Simulation summary

compound & space group & method & remark & theoretical energy gap [eV] & observed \\
\hline
Au$_{2}$SnO$_{3}$ & P2$_{1}$2$_{1}$2$_{1}$, no. 19 & G0W0 with spin-orbit coupling & - & 1.3 & - \\
Ca$_{4}$TiN$_{4}$ & P$\bar{1}$, no. 2 & HSE06 with spin-orbit coupling & - & 2.5 & - \\
ZrSe$_{5}$ & Cmcm, no. 63 & r²SCAN+D4 & - & 0.0 & - \\
Zn$_{2}$GeTe$_{4}$ & I$\bar{4}$2m, no. 121 & DD-r²SCANH with spin-orbit coupling & - & 0.9 & - \\
β-NaGaO$_{2}$ & - & HSE06 & - & 4.6 & - \\
MgZn3Se4 & I-42m & r²SCANh & - & 2.8 & - \\
Cu2MgSiSe2S2 & C2 & HSE06 & - & 2.5 & - \\
Ba$_{2}$SrMoO$_{6}$ & P2$_{1}$/c, no. 14 & r²SCANh & - & 3.5 & - \\
Rb$_{3}$Ag$_{3}$P$_{2}$ & R$\bar{3}$m, no. 166 & HSE06 & - & 2.0 & - \\
Th$_{2}$Ge$_{3}$Sb & Cmmm, no. 65 & r²SCAN & - & 0.0 & - \\
macedonite (PbTiO$_{3}$) & - & HSE06 & - & 3.1 & - \\
2H delafossite AgAlO$_{2}$ & - & an optimally tuned hybrid with spin-orbit coupling & - & 3.6 & AgAlO2 (Pna21): band gap 2.83 eV \\
Zn$_{3}$Al$_{2}$SeS$_{5}$ & R3, no. 146 & HSE06 & - & 3.4 & - \\
KNbCl$_{6}$ & C2/c, no. 15 & HSE06 & - & 3.2 & - \\
Ga$_{4}$Sb$_{3}$P & P$\bar{4}$3m, no. 215 & r²SCAN+rVV10 & - & 0.2 & - \\
SrTh$_{2}$Te$_{5}$ & I4/mcm, no. 140 & r²SCAN+rVV10 & without spin-orbit coupling & 0.2 & - \\
Ac$_{4}$P$_{3}$Se & Cmmm, no. 65 & r²SCAN & - & 0.0 & - \\
V$_{6}$AuGa & Pm$\bar{3}$, no. 200 & r²SCAN & - & 0.0 & - \\
LiTlSnO$_{4}$ & Pmc2$_{1}$, no. 26 & HSE06 & - & 2.4 & - \\
Pb$_{3}$MoO$_{6}$ & C2/c, no. 15 & DD-RSH-CAM with spin-orbit coupling & - & 3.6 & - \\
ZnMo$_{2}$O$_{7}$ & P2$_{1}$, no. 4 & HSE06 & - & 4.9 & - \\
BGO (Bi$_{4}$Ge$_{3}$O$_{12}$) & - & r²SCANh & - & 5.0 & band gap 4.1 eV (eulytite, 298 K, approximate value) \\
Ag$_{3}$Au$_{2}$Sn & R32, no. 155 & r²SCAN & - & 0.0 & - \\
pyroxene-type BiGaO$_{3}$ & - & HSE06 & - & 3.1 & - \\